Crystal, Space group, Theory, Lattice constant a [Å], Lattice constant b [Å], Lattice constant c [Å], Density [g/cm³], Mean distance to the nearest neighbour [Å], measured
Ag5PS4Cl2, "Amm2, orthorhombic", PBEsol, 7.309, 11.11, 6.065, 5.190, 2.322, "a = 7.409, b = 11.143, c = 6.258 Å (diffraction, on the paper's own axes)"